First-principles data

Bi3Eu (space group P4/mmm), -0.75% (001) biaxial strain
functional: PET-OMat-S (machine-learned potential)
volume: 31.6 Å³/atom

Ta2O5 (space group Pmmn), (010) plane strained biaxially by +2.25%, remaining dimensions unchanged
functional: DFT-PBE
hole mass (harmonic mean over directions): 2.529 m_e
energy relative to the unstrained cell: 16.09 meV/atom
mean in-plane stress, positive in tension: 7.772 GPa

SnSiGeO6 (space group P1), -4.5% (001) biaxial strain
functional: DFT-PBE
volume: 14.2 Å³/atom

Bi2In2LuAs (space group P-6m2), pressure: 1.5 GPa
functional: DFT (LDA)
lattice constant a: 4.641 Å
lattice constant c: 10.70 Å
density: 7.466 g/cm³
mean distance to the nearest neighbour: 2.709 Å
shortest distance from As to its first shell of neighbours: 2.633 Å
longest distance from As to its first shell of neighbours: 2.679 Å

NiCoFe (space group P3m1), +1.2% shear deformation between [0001] and [1-100]
functional: MEAM (force field)
energy relative to the unstrained cell: 0.328 meV/atom
shear stress: 0.767 GPa

ZrAl2BaO6 (space group P4/mmm)
functional: DFT-PBE
density: 5.861 g/cm³
mean distance to the nearest neighbour: 2.015 Å
lattice constant a: 3.773 Å
lattice constant c: 7.532 Å
mean distance from the Zr site to its 12 nearest neighbours: 2.538 Å

PbSiC2 (space group P3m1), in the SnSiC2 lattice
functional: BLYP
theoretical smallest direct gap: 0.384 eV

ScGaInN3 (space group I4mm)
functional: DFT-PBE
theoretical smallest direct gap: 0.644 eV

Ge3Hf3N8 (space group Cc)
functional: DFT-PBE
volume: 15.0 Å³/atom

ordered Zn0.75Hg0.25Se (space group Pm), -1.5% (010) biaxial strain
functional: Stillinger-Weber (force field)
energy relative to the unstrained cell: 3.646 meV/atom
mean in-plane stress, positive in tension: -1.639 GPa

VTiNb2O8 (space group Cm), +1.5% strain applied along the [001] axis
functional: DFT (LDA)
volume: 12.3 Å³/atom

CuScF4 (space group R-3m)
functional: DFT-PBEsol
volume: 11.5 Å³/atom

ordered AlP0.5As0.5 (space group R3m), -3% strain applied along the [0001] axis
functional: DFT-PBEsol
static dielectric constant: 11.0

BeSiCO (space group Pm)
functional: DFT-PBEsol
volume: 9.2 Å³/atom

Sn3MgO4 (space group Cm), pressure: 5 GPa
functional: DFT-PBEsol
volume: 15.1 Å³/atom

SnS2, 2D form
functional: PBEsol+D3
ionization energy: 6.71 eV

diamond-cubic Ge (space group Fd-3m)
functional: PW91
bulk modulus: 59 GPa
experiment: bulk modulus = 77 GPa (diamond structure, single crystal)

wurtzite ZnTe (space group P63mc)
functional: GW (G0W0@PBE)
theoretical band gap: 2.30 eV
experiment: ZnTe (P63mc): band gap = 2.3 eV (nanostructure, micro-photoluminescence of single nanowires at room temperature)

ordered InCl0.5I0.5 (space group Amm2)
functional: rVV10
theoretical band gap: 1.08 eV

Na2O (space group Pn-3m)
functional: DFT-PBEsol
theoretical smallest direct gap: 0.667 eV

Ge3SSeTe (space group P3m1), -2.25% (11-20) biaxial strain
functional: DFT-PBE
remark: doubtful
longest distance from Se to its first shell of neighbours: 3.066 Å

Au3Ba2Sb3O8 (space group R32), pressure: 2.5 GPa
functional: DFT-PBE
volume: 16.2 Å³/atom

Zn3CdS2Se2 (space group P3m1)
functional: DFT-r2SCAN
remark: without LO-TO splitting
highest zone-center phonon frequency: 322 cm-1

ordered W0.5Mo0.5Te2, 2D form
functional: DFT-PBE
mean electron effective mass: 0.43 m_e